DFT results

[r²SCAN+rVV10 shifted to the HSE06 gap] Y2GeTe4 (space group C2/m): 589 nm index of refraction with vibration direction nearly normal to (001) = 4.10, 589 nm refractive index along an indicatrix axis inclined at 6° to a = 5.26, refractive index along the b axis at 589 nm = 5.41
[r²SCAN+rVV10 shifted to the HSE06 gap] Mo3WTe2Se6 (space group P-6m2): static index of refraction (electronic only) = 3.71, optical permittivity ε_opt = 13.8, n at 589 nm = 4.51, long-wavelength birefringence = 0.782, birefringence Δn at 589 nm = 1.281, E_onset (direct absorption, α = 1/μm) = 1.48 eV
[r²SCAN] Ga2CuS4 (space group P-42m): hydrostatic bulk modulus = 54.3 GPa
[r²SCAN] Cu3Rh2Ni4 (space group C2/m): Ni 3d partial density of states at the Fermi level per eV per Ni atom = 1.11, Rh 4d partial density of states at the Fermi level per eV per Rh atom = 1.17, Cu 3d partial density of states at the Fermi level per eV per Cu atom = 0.27
[r²SCAN with spin–orbit coupling] ThLa2CaN4 (space group I4/mmm): r2SCAN gap with SOC = 0.22 eV
[r²SCAN with spin–orbit coupling] AlH2P3O10·2H2O (space group P2/c): spin-orbit-induced spin splitting in the valence band = 0.00 meV, spin-splitting coefficient α_VB = 0.00 eV Å, SOC-induced conduction-band spin splitting = 0.00 meV, conduction-band spin-splitting coefficient α = 0.00 eV Å
[r²SCAN] PdInTe (space group F-43m): DOS at the Fermi level = 0.45 per eV per atom
[HSE06] KMgPO4·H2O (space group Pmn21): calculated E_g = 6.96 eV
[r²SCAN] LuKCs2F6 (space group I4/m): enthalpy of formation = -3.59 eV atom⁻¹
[r²SCAN+U shifted to the HSE06 gap] VLa3O6 (space group Cmc21): calculated absorption onset relative to the band gap = 0.23 eV, E_onset (direct absorption, α = 10/μm) = 6.03 eV, direct absorption coefficient at 589 nm = 0.00 per μm, η_max of an ideal 0.5 μm thick solar cell (direct transitions only) = 5.9 %
[r²SCAN] SrN2 (space group I4/mmm): onset of interband transitions = 0.69 eV, quasi-static Q_LSPR (−ε_1/ε_2) at 633 nm = 0.83, α_s (opaque sample) = 52 %, daylight transmittance of a 10 nm film = 52 %, hyperbolic spectral bandwidth Δ(ħω) = 0.49 eV, interband ε_2 averaged over 800–2500 nm = 10
[r²SCAN shifted to the HSE06 gap] SrCdSe2O6 (space group P21/c): static index of refraction (electronic only) = 1.79, optical permittivity ε_opt = 3.20, n at 589 nm = 1.82, long-wavelength birefringence = 0.018, birefringence Δn at 589 nm = 0.021, Abbe value = 39
[r²SCAN] TaGaLi4O6 (space group C2): E_hull = 40 meV/atom, crystal binding energy relative to isolated atoms = 5.35 eV atom⁻¹, D_calc = 5.68 g cm⁻³, SOC-corrected formation energy = -2.505 eV atom⁻¹
[r²SCAN+U] KUB2O6 (space group R-3): principal EFG component V_zz at the K site = -0.28 ×10²¹ V/m², EFG asymmetry parameter η at the K site = 0.00, absolute value of the nuclear quadrupole coupling constant of potassium = 0.408 MHz, highest ν_NQR(K) = 0.204 MHz, principal EFG component V_zz at the B site = 2.64 ×10²¹ V/m², EFG asymmetry parameter η at the B site = 0.00
[HSE06] Ni(UO2)2(AsO4)2·12H2O (space group P-1): calculated direct band gap = 4.22 eV, calculated electronic band gap E_g with SOC included = 4.07 eV
[r²SCAN] AgCu3 (space group Cmmm): interband ε_2 averaged over 800–2500 nm = 5.5
[r²SCAN] Y2ZrIn (space group P4/mmm): CIELAB lightness = 79, CIELAB a* (+ red, − green) = 0.00, colour coordinate b* = 9, metric chroma C*_ab = 9
[r²SCAN] GaRh2Y2 (space group Immm): ε_1 at 633 nm = 1.1, imaginary dielectric function ε_2(633 nm) = 14
[r²SCAN] BaSeO3 (space group P21/c): principal EFG component V_zz at the Ba site = -8.29 ×10²¹ V/m², EFG asymmetry parameter η at the Ba site = 0.69, absolute value of the nuclear quadrupole coupling constant of barium = 47.3 MHz, highest ν_NQR(Ba) = 25.5 MHz, principal EFG component V_zz at the Se site = -34.4 ×10²¹ V/m², EFG asymmetry parameter η at the Se site = 0.08
[r²SCAN] ordered Ta2.5Nb0.5Ir (space group P-4m2): Fermi-level density of states g(E_F) in the presence of SOC = 0.33 per eV per atom, cohesive energy including spin-orbit coupling = 7.64 eV atom⁻¹
[HSE06] N2H7GaF4 (space group C2/m): calculated direct band gap = 7.47 eV, calculated electronic band gap E_g with SOC included = 7.33 eV
[r²SCAN] Ni (space group Fm-3m): G-modulus = 110 GPa, E-modulus = 282 GPa, transverse contraction ratio = 0.29, D_calc = 9.27 g cm⁻³, hydrostatic bulk modulus = 220 GPa, universal elastic anisotropy index = 0.70 [expt.: shear modulus 78 GPa (approximate value), Young's modulus 206 GPa (purity >98%), Poisson's ratio 0.31 (fcc), density 8.9 g/cm³ (cubic, 293 K), bulk modulus 177 GPa (polycrystal, 293 K, soft)]
[r²SCAN] MnRh3Ga4 (space group P4/mmm): ε_1 at 633 nm = 0.26, imaginary dielectric function ε_2(633 nm) = 16
[r²SCAN] NaHF2 (space group Pnnm): C11 = 64.1 GPa, C12 = 31.9 GPa, C13 = 27.4 GPa, C22 = 67.1 GPa, C23 = 18.5 GPa, C33 = 50.9 GPa
[r²SCAN] Ag2LiPO4 (space group I-4): ab-plane hole mass = 2.2 m_0, hole effective mass along the c axis = 8.5 m_0
[r²SCAN] BaNa4O3 (space group Cc): minimum Na–O interatomic distance = 2.22 Å, minimum Ba–O interatomic distance = 2.56 Å
[r²SCAN+U] Ag3CuF8 (space group C222): atomic volume = 15.8 Å3/atom
[r²SCAN] cubic CsClO4: atomic volume = 20.5 Å3/atom [expt.: volume 21.01 Å³/atom (diffraction)]
[r²SCAN] ZnZr2La (space group P4mm): absolute value of the nuclear quadrupole coupling constant of zinc = 5.65 MHz, highest ν_NQR(Zn) = 1.70 MHz
[r²SCAN] Ni10LaSi2 (space group P4/nmm): number of electrons in occupied 5d states per La atom = 2.6, occupied La 5d band center relative to the Fermi level = -3.07 eV, number of electrons in occupied 4f states per La atom = 0.3, occupied La 4f band center relative to the Fermi level = -1.99 eV, number of electrons in occupied 3d states per Ni atom = 8.9, occupied Ni 3d band center relative to the Fermi level = -2.01 eV
[r²SCAN] PdRh2Nb2 (space group C2/m): number of electrons in occupied 4d states per Nb atom = 4.1, occupied Nb 4d band center relative to the Fermi level = -2.61 eV, number of electrons in occupied 4d states per Rh atom = 8.2, occupied Rh 4d band center relative to the Fermi level = -2.90 eV, number of electrons in occupied 4d states per Pd atom = 9.2, occupied Pd 4d band center relative to the Fermi level = -3.67 eV
[r²SCAN+rVV10] Rb2SnP2 (space group Ibam): number of electrons in occupied 4p states per Rb atom = 6.0, occupied Rb 4p band center relative to the valence band maximum = -11.67 eV, number of electrons in occupied 5s states per Sn atom = 1.2, occupied Sn 5s band center relative to the valence band maximum = -7.75 eV, number of electrons in occupied 5p states per Sn atom = 2.3, number of electrons in occupied 3p states per P atom = 4.2